Computed values

Compound, Space group, Case, expt., Method, Remark, Result
Bi3O16SbV4, "P2, no. 3", -, -, hybrid DFT (HSE06), -, calculated Eg^dir 3.027 eV
BiGeScTe4, -, "sheet, in-plane strain: +1.5%, biaxial", -, DFT-LDA, -, calculated bandgap 0.82 eV
CoF4Ge, "Pmn21, no. 31", -, -, DFT-LDA, -, largest atomic spin magnetic moment 2.622 Bohr magnetons
InMnTi2, "P4/mmm, no. 123", at 2 GPa, -, DFT-LDA, -, D(E) averaged from about 0.2 eV below to about 0.2 eV above EF 0.466 states/eV per atom; Fermi velocity averaged over the Fermi surface 2.581 10⁵ m/s
C6H6N2OS2, P21, at 0.5 GPa, -, rVV10, -, calculated Eg^dir 1.600 eV
silicon(IV) oxide, "Fd-3m, no. 227", "ε_[111] = +1.5%, uniaxial", unstrained SiO2 (Fd-3m): volume = 15.04 Å³/atom (diffraction), DFT (PBEsol), -, volume 17.3 Å^3/atom
indium monobismuthide, "Fm-3m, no. 225", -, InBi (P4/nmm): volume = 29.88 Å³/atom (diffraction), hybrid DFT (HSE06), -, volume 30.4 Å^3/atom
Fe5Al6, Immm, "+1% biaxial strain in the (010) plane, other dimensions held", -, DFT (PBEsol), -, net magnetization 0.39 Bohr magnetons per atom
C20H10N4O2, P-1, at 1 GPa, -, r2SCAN+D3(BJ), -, calculated bandgap 1.28 eV
orthorhombic YbFO, -, -, -, DFT (PBEsol), doubtful, E_f -2.26 eV/atom
As2NiW, "P63/mmc, no. 194", at the lattice parameters of NiWP2, -, DFT (PBEsol), -, D(E) averaged from about 0.2 eV below to about 0.2 eV above EF 0.245 states/eV per atom; Hill shear modulus 128.3 GPa; VRH Young's modulus 339.3 GPa; single-crystal elastic constant C11 412.6 GPa; single-crystal elastic constant C12 251.9 GPa; single-crystal elastic constant C13 265.0 GPa
Al10TiW, "P312, no. 149", -, -, AM05, doubtful: it includes the strain energy of another functional's geometry, E_f -0.17 eV/atom
Ag2Ni5, "I4/mmm, no. 139", -, -, EAM (force field), -, lowest ω_opt(Γ) (< 0 if imaginary) 65.13 cm-1
MoNbTaW, "P4222, no. 93", -, -, hybrid DFT (HSE06), doubtful: it includes the strain energy of another functional's geometry, E_f -0.12 eV/atom
CoNi2Al8, P-1, -, -, DFT (PBEsol), doubtful: it relaxed to a cell whose proportions differ from the given one's by over 8%, D(E) averaged from about 0.4 eV below to about 0.4 eV above EF 0.366 states/eV per atom; Hill shear modulus 55.95 GPa; VRH Young's modulus 142.7 GPa; Hill-averaged Poisson ratio 0.275; longitudinal sound speed in the polycrystalline material 6.705 km/s; shear sound speed (polycrystalline) 3.734 km/s
AsCu3S4, "P-43m, no. 215", -, AsCu3S4 (Pmn21): volume = 18.27 Å³/atom (diffraction), DFT (r2SCAN), -, volume 18.2 Å^3/atom